Formula; Space group; System; Functional; Remark; Result; measured
Ba2MgSeO6; Fm-3m; -; OFR2; doubtful; direction-averaged hole mass mh (harmonic mean) 1.309 m₀; -
WSe2 (tungsten diselenide); P-6m2; +1.8% shear deformation between [11-20] and [1-100]; GFN1-xTB (tight binding); -; "direction-averaged hole mass mh (harmonic mean) 0.917 m₀; energy relative to the unstrained structure 1.508 meV atom⁻¹; τ 1.382 GPa"; WSe2 (1H monolayer, P63/mmc): hole mass 0.4 m_e (monolayer, doped, scanning SET compressibility)
GeSb2Te4 (GST124); -; sheet, uniaxially strained by +2% along a shortest lattice vector; GGA-PBEsol; doubtful: the gap is so narrow that the bands may be inverted; direction-averaged hole mass mh (harmonic mean) 0.220 m₀; -
Sr2ZnF6; I4/mmm; -; TPSS; -; direction-averaged hole mass mh (harmonic mean) 1.229 m₀; -